With r2SCAN meta-GGA, we obtain for YMn2Pd9 in P4/mmm a formation energy per atom of -0.52 eV atom⁻¹.

With r2SCAN meta-GGA, we obtain for Dy2V2O7 in Fd-3m an incompressibility of 216 GPa.

With r2SCAN meta-GGA, we obtain for LiIrF5 in C2/c a maximum atomic magnetic moment μ_max of 0.50 Bohr magnetons, a saturation magnetization of 0.00 T and an energetic preference for ferromagnetism over the lowest-lying alternative ordering of -1 meV per magnetic atom.

With HSE06 hybrid DFT, we obtain for CaSbS2Br in C2/m a theoretical E_g (direct) of 2.39 eV.

With r²SCAN+U, we obtain for γ-Ti3O5 in C2/c an atomic volume of 10.9 A^3/atom. Experimentally, Ti3O5 (C2/c) has a volume of 10.68 Å³/atom (300 K, diffraction).

Calculations on the (10-11) surface of Cu6I5Br in P3m1 with r²SCAN+rVV10 (remark: perhaps lowered by a distortion) yield a surface energy σ of 0.20 J/m^2.

Calculations on YZn10Al2 in Fmmm with r2SCAN meta-GGA yield a net magnetic moment μ of 0.00 μB per atom.

Calculations on Pb2TeSe in R-3m with r²SCAN+rVV10 yield an atomic volume of 31.4 A^3/atom.

With r2SCAN meta-GGA, we obtain for orthorhombic Y2TiO5 in Pnma a formation energy per atom of -3.74 eV atom⁻¹.

With r2SCAN meta-GGA, we obtain for CoAl6 in Cmcm a formation energy per atom of -0.16 eV atom⁻¹.

Calculations on K2Pb(OH)6 in R-3 with r²SCAN+rVV10, at 300 K with vibrations yield an equilibrium volume at 300 K (r2SCAN + phonons) of 10.92 A^3/atom.

Calculations on BaSr2MgO4 in Cmmm with r2SCAN meta-GGA yield a density of 5.18 g/cm3, a formation energy with respect to competing phases of 208 meV/atom and a crystal binding energy relative to isolated atoms of 5.05 eV atom⁻¹.

Calculations on ZrCuSiAs-type LaMnAsO with r2SCAN meta-GGA yield a net magnetic moment μ of 0.00 μB per atom.

With r2SCAN meta-GGA, we obtain for Ba3WN3 in P6_3/m (treated as non-magnetic) an atomic volume of 24.6 A^3/atom.

With r2SCAN meta-GGA, we obtain for the (001) surface of TiV5 in C2/m a surface energy σ of 2.44 J/m^2.

With r2SCAN meta-GGA, we obtain for Zr2TcAl3 in P63/mmc a net magnetic moment μ of 0.00 μB per atom.